How well do first-principles methods describe C6H7ClN2O2 (P-1)?

Volume
- calculated, r2SCAN+rVV10: 10.19 Å³/atom
- lab: 10.72 Å³/atom (170 K, diffraction)